{"compound": "Cs2Mn3S4", "space_group": "Ibam", "method": "DFT (PBE)", "theoretical density [g cm⁻³]": 3.98, "energy relative to the most stable decomposition products [meV/atom]": -95, "cohesive energy (E_coh) [eV per atom]": 3.77, "lab value": "density = 3.86 g/cm³ (orthorhombic, single crystal, X-ray)"}
{"compound": "cubic Rh2ZrGa", "space_group": "Fm-3m, no. 225", "method": "DFT (PBE)", "magnetic moment [μ_B/atom]": 0.00}
{"compound": "monoclinic Na4SnO3", "space_group": "Cc, no. 9", "method": "DFT (PBE)", "computed electronic band gap [eV]": 1.67}
{"compound": "monoclinic indium thiobromide (InSBr)", "space_group": "P21/c, no. 14", "method": "G0W0 from r2SCAN", "smallest direct quasiparticle gap from G0W0 on top of r2SCAN [eV]": 3.74, "lowest direct bandgap relative to the fundamental bandgap (one-shot GW from r2SCAN) [eV]": 0.00}
{"compound": "cubic titanium trihydride (TiH3)", "space_group": "Fm-3m, no. 225", "method": "DFT (PBE)", "V/N [Å³ per atom]": 5.6}
{"compound": "Fe3Pt", "space_group": "P63/mmc", "method": "r2SCAN meta-GGA", "energy by which FM order is favored over the best competing order [meV per magnetic atom]": 92}
{"compound": "ullmannite (nickel antimonide sulfide)", "method": "DFT (PBE)", "V/N [Å³ per atom]": 17.6, "lab value": "volume = 17.41 Å³/atom (diffraction)"}
{"compound": "cubic Y3ScH4", "space_group": "Fm-3m, no. 225", "method": "r2SCAN meta-GGA", "V/N [Å³ per atom]": 16.2}
{"compound": "U4Os7Si6", "space_group": "Im-3m", "method": "DFT (PBE)", "magnetic moment [μ_B/atom]": 0.14}
{"compound": "triclinic Lu(OH)Br2", "space_group": "P-1, no. 2", "method": "r2SCAN+D4", "V/N [Å³ per atom]": 23.0}
{"compound": "tetragonal tantalum monoboride (TaB)", "space_group": "I41/amd, no. 141", "method": "DFT (PBE)", "V/N [Å³ per atom]": 11.4, "lab value": "TaB (Cmcm): volume = 11.21 Å³/atom (diffraction)"}
{"compound": "monoclinic OH2I2Cl", "space_group": "C2, no. 5", "method": "r2SCAN+D4", "theoretical density [g cm⁻³]": 3.62, "energy relative to the most stable decomposition products [meV/atom]": 40, "DOS at EF [per eV per atom]": 0.06}
{"compound": "rhombohedral lithium fluorosulfate (LiSO3F)", "space_group": "R-3, no. 148", "method": "r2SCAN+rVV10", "magnetic moment [μ_B/atom]": 0.00}
{"compound": "NaYF4", "space_group": "P1", "method": "DFT (PBE)", "ΔHf [eV per atom]": -3.68, "lab value": "NaYF4 (alloy, P-6): formation enthalpy = -2311 kJ/mol, or -3.992 eV/atom (298 K, oxide melt solution calorimetry)"}
{"compound": "BiSI", "space_group": "Pnma", "method": "r2SCAN meta-GGA", "ΔHf [eV per atom]": -0.47, "lab value": "formation enthalpy = -120 kJ/mol (at 298 K, by electromotive force measurements)"}
{"compound": "CrNb2S4", "space_group": "Cc", "method": "r2SCAN+rVV10", "V/N [Å³ per atom]": 17.3}
{"compound": "SmFe4P12", "space_group": "Im-3", "method": "r2SCAN meta-GGA", "V/N [Å³ per atom]": 13.8}
{"compound": "tetragonal CsOH·2H2O", "space_group": "P4mm, no. 99", "method": "PBE0", "Eg (PBE0) [eV]": 7.30}
{"compound": "VCoAl5", "space_group": "P4/mmm", "method": "r2SCAN meta-GGA", "ΔHf [eV per atom]": -0.31}
{"compound": "tetragonal BeGaBS4", "space_group": "I-4, no. 82", "method": "HSEsol", "ΔHf [eV per atom]": -0.77}
{"compound": "monoclinic K3Cu3AuF12", "space_group": "C2/c, no. 15", "method": "r2SCAN meta-GGA", "largest local moment [Bohr magnetons]": 0.73, "Js [T]": 0.00}
{"compound": "CsCu2Br3", "space_group": "Cmcm", "method": "HSEsol", "ΔHf [eV per atom]": -1.01}
{"compound": "monoclinic Li4SbS2I3", "space_group": "P21, no. 4", "method": "r2SCAN+D4", "theoretical density [g cm⁻³]": 3.88, "energy relative to the most stable decomposition products [meV/atom]": 40}
{"compound": "tetragonal Mn5FeAl2", "space_group": "P-4m2, no. 115", "method": "r2SCAN+rVV10", "energy by which FM order is favored over the best competing order [meV per magnetic atom]": -106}